DFT results

compound, symmetry, system, method, remark, result, experiment
Ge₂CO₂, #119, "sheet, number of layers: 1", PBE+D3(BJ), -, energy of cleavage 0.37 J/m2, -
ordered Hf₀.₅Zr₀.₅N, #187, -, optB88-vdW, doubtful, average electron speed at the Fermi level 4.717 10⁵ m/s, -
ordered Zr₀.₅Ti₀.₅Si, #11, "(100) surface plane, 5.1 Å thick", LDA, -, vacuum work function 4.09 eV, -
Si₃Ge₂Sn, #156, "(112̄0) surface plane, 4.0 Å thick hydrogen-passivated film", PET-OMAD-S (machine-learned potential), -, surface energy referenced to the bulk and molecular H₂ 0.189 J/m2, -
ordered Hf₀.₅Ti₀.₅O₂, #7, "(010) surface plane, 15.0 Å thick", vdW-DF-cx, doubtful: it includes the strain energy of another functional's geometry, specific surface energy 1.74 J/m2, -
AuAg₉In₂, #123, "neutral vacant silver site (Va_Ag) (site 1 of 4), 24-atom supercell", PBEsol, -, density of states within about 0.4 eV of the Fermi energy 0.295 states/eV per atom, -
BiRuO₃, #161, -, PET-OMat-S (machine-learned potential), -, V/N 12.4 Å^3/atom, -
TiVO₄, #113, "(100) surface plane, 9.1 Å thick", PBEsol, -, largest local spin magnetic moment μ_spin 1.052 μB, -
CuSn₄, #68, "(110) surface plane, 11.1 Å thick", PBE, -, vacuum work function 4.19 eV, -
GaAl₂Sb₃, #156, "(112̄0) surface plane, 4.3 Å thick", PBE, doubtful: it includes the strain energy of another functional's geometry, specific surface energy 0.45 J/m2, -
YNbO₄, #13, -, PBEsol, -, computed largest spacing between adjacent energy levels near the Fermi level 3.374 eV; computed energy gap between occupied and unoccupied states 3.374 eV, "YNbO4 (C2/c): band gap 4.1 eV (powder, absorption edge and luminescence excitation)"
ordered Sn₀.₅Ge₀.₅, #8, -, BLYP, -, density of states within about 0.4 eV of the Fermi energy 0.159 states/eV per atom, -
CrCl₃, #153, "neutral vacant chromium site (Va_Cr) (site 2 of 2), supercell size: 24 atoms, chemical potential limit: Cl-rich", rev-vdW-DF2, -, formation energy E_f 0.65 eV, -
V3TaNb2C6, P-6, -, PET-OMAD-S (machine-learned potential), -, enthalpy of formation -0.06 eV atom⁻¹, -
alpha-Bi₂SeO₅, -, "neutral vacant oxygen site (Va_O) (site 4 of 6), pure-element reservoirs, 32-atom supercell", PBE+D3, doubtful: it includes the strain energy of another functional's geometry, formation energy E_f 2.54 eV, -
PdNb₂Se₃S₃, -, sheet, PBE, -, enthalpy of formation -0.77 eV atom⁻¹, -